DFT results

Task: estimate the PBEsol result for MnFe2Pt4Ni5 (#25) (+3% uniaxial strain along [100]).
Answer: computed energy band gap 0.0 eV

Task: estimate the LAK result for Sr2SnTiO6 (#25).
Answer: computed energy band gap 2.6 eV

Q: What does PBEsol give for FeSi-type RuSi (P213)?
A: The computed energy band gap is 0.2 eV.
As measured, it has a band gap of 0.26 eV (electrical transport).

Q: What does HSE06 give for ZnCdGa4O8 (F-43m)?
A: The computed energy band gap is 3.7 eV.

Q: What does HSE06@PBE give for CaPbSe2 (P4/mmm)?
A: The computed energy band gap is 1.1 eV.

Q: What does GW (G0W0@PBE) give for ordered Cs0.5K0.5I (#164)?
A: The computed energy band gap is 5.8 eV.

Task: estimate the LAK result for Y2ScAlO6 (P4/mmm).
Answer: computed energy band gap 3.0 eV

Q: What does r2SCAN+D3(BJ) give for Hf5S7Se3 (P3m1)?
A: The computed energy band gap is 0.4 eV.

Task: estimate the HSE06@PBE result for ordered Ge1.5Si1.5N4 (#6) (+0.75% biaxial strain in the (001) plane).
Answer: computed energy band gap 4.7 eV

Q: What does r2SCAN+D3(BJ)-ATM give for In4NPAs2 (#1) (P1 order with 58% unlike pairs)?
A: The computed energy band gap is 0.0 eV.

Q: What does r2SCAN give for TiTaRu2 (P4/mmm) (-1% biaxial strain in the (001) plane)?
A: The computed energy band gap is 0.0 eV.

Task: estimate the HSE06@PBE result for ordered Ba0.5Sr0.5ZrO3 (#38).
Answer: computed energy band gap 5.2 eV

Q: What does PBE give for Sc2Fe2N3Cl3 (#187) (remark: not the ground state)?
A: The computed energy band gap is 0.0 eV.

Task: estimate the PBEsol result for KInSn2O6 (#123).
Answer: computed energy band gap 0.0 eV

Q: What does rev-vdW-DF2 give for ordered In0.5Ga0.5S0.5Te0.25Se0.25 (#157)?
A: The computed energy band gap is 0.0 eV.

Task: estimate the HSE06@PBE result for Ba2AlTaO6 (#123) (+1% biaxial strain in the (100) plane).
Answer: computed energy band gap 2.8 eV

Task: estimate the revPBE+D3(BJ) result for NaInO2 (#166) (-2% uniaxial strain along [11-20]).
Answer: computed energy band gap 2.2 eV
Experimentally, unstrained NaInO2 (R-3m) has a band gap of 3.9 eV (powder).

Task: estimate the PBE result for ZrGe3O8 (P2/m).
Answer: computed energy band gap 1.2 eV

Task: estimate the LDA result for a freestanding sheet of ordered Hf0.75Ti0.25S0.25Se1.75 (remark: doubtful: the gap is so narrow that the bands may be crossed or inverted).
Answer: computed energy band gap 0.1 eV

Task: estimate the HSE06@PBE result for Cs2FCl (R-3m) (+2.4% biaxial strain in the (0001) plane).
Answer: computed energy band gap 6.4 eV

Task: estimate the PBE result for GaAl3N4 (P-43m) (+1% biaxial strain in the (001) plane).
Answer: computed energy band gap 3.2 eV
Experiment gives Al0.75Ga0.25N (alloy, wurtzite, P63mc) a band gap of 5.25 eV (film, 300 K, deep-UV photoluminescence).

Task: estimate the PBEsol result for BaSnO2 (P4mm) (-1.5% biaxial strain in the (001) plane).
Answer: computed energy band gap 1.1 eV

Q: What does HSE06@PBE give for ordered W0.5Mo0.5S0.25Te1.75 (#6) (+1% uniaxial strain along [100])?
A: The computed energy band gap is 1.0 eV.

Task: estimate the HSE06 result for Cs3As (#225) (at 2 GPa).
Answer: computed energy band gap 1.1 eV

Task: estimate the HSE06@PBE result for Ga2AlP3 (#20).
Answer: computed energy band gap 2.3 eV

Task: estimate the AM05 result for CsI (#221) (on the lattice of CsBr).
Answer: computed energy band gap 3.9 eV
Experimentally, unstrained CsI (Pm-3m) has a band gap of 6.37 eV.

Task: estimate the B3LYP result for wurtzite InN.
Answer: computed energy band gap 1.1 eV
In the lab, it shows a band gap of 0.7 eV (photoluminescence).

Q: What does revPBE give for beta-tin Si?
A: The computed energy band gap is 0.0 eV.
When Si (Fd-3m) is measured, the band gap is 1.11 eV (300 K).

Q: What does GW (G0W0@PBEsol) give for InAl2PAs2 (#119) (at 0.5 GPa)?
A: The computed energy band gap is 1.9 eV.

Q: What does PBE0@PBE give for SnPtS2Se2 (#156)?
A: The computed energy band gap is 1.2 eV.

Task: estimate the PBE0@PBE result for rorisite (CaFCl) (+3.6% biaxial strain in the (100) plane).
Answer: computed energy band gap 7.9 eV

Task: estimate the HSE06@PBE result for Mg3CdZn2S6 (#156).
Answer: computed energy band gap 3.0 eV